Y3In3Se2S4 (space group P1) / GGA-PBEsol / hole conductivity effective mass (directional harmonic mean) 0.296 m_0 / max. Γ phonon freq. (computed cell) 253.5 cm^-1 / mixing enthalpy with respect to R3m YInSe<sub>2</sub> and R3m YInS<sub>2</sub> 1.934 meV/atom
SbS<sub>2</sub> (space group C2/m, monoclinic) / r2SCAN+D3(BJ) / average volume per atom 23.9 Å³ per atom
V4Au2CN (space group P-3m1), (10-10) surface, 12.6 Å film / r²SCAN / workfunction 3.75 eV
(001) SiSn surface (space group Fmmm, orthorhombic), 21.9 Å film with H-terminated surfaces / TM / workfunction 4.11 eV
Nb<sub>5</sub>Tl (space group Cmmm, orthorhombic) / r²SCAN / average volume per atom 18.6 Å³ per atom
NaBaTa<sub>2</sub>O<sub>6</sub> (space group C2/m, monoclinic) / GGA-PBEsol / electronic density of states near the Fermi level (within about 0.4 eV) 0.168 states/eV per atom
double perovskite MgLa<sub>2</sub>RhO<sub>6</sub> / GGA-PBEsol / average volume per atom 12.1 Å³ per atom [experiment: volume 12.37 Å³/atom (diffraction)]
chalcopyrite MgSnAs<sub>2</sub> / PET-OMAD-S (machine-learned potential) / bulk modulus B<sub>0</sub> 49 GPa
SrPt<sub>2</sub>In<sub>2</sub> (space group P2<sub>1</sub>/m, monoclinic) / HSE / electronic density of states near the Fermi level (within about 0.4 eV) 0.394 states/eV per atom
Ru2O5 (space group C2/c), N substituting for O (site 3 of 3), 1 in 20 / r²SCAN / cell length a 12.20 Å / b-axis lattice constant 4.680 Å / length of lattice vector c 5.259 Å / avg. dopant–NN distance (3 neighbors) 1.946 Å / relative variation of the volume per atom 0.053 %
Sc<sub>6</sub>ReO<sub>12</sub> (space group R-3, rhombohedral), neutral O vacancy (V<sub>O</sub>) (4-fold site), 38-atom supercell / HSE / theoretical width of the largest electronic gap close to E<sub>F</sub> 1.651 eV / theoretical occupied-unoccupied gap 1.651 eV / total spin magnetic moment of the cell 4 Bohr magnetons / maximum spin magnetic moment on a single atom 1.097 Bohr magnetons
SnGeBi<sub>4</sub>Te<sub>8</sub> (space group Cm, monoclinic), 2D sheet, thickness 1 layer / MACE-MPA-0+D3(BJ) (machine-learned potential) / energy of cleavage 0.47 J m-2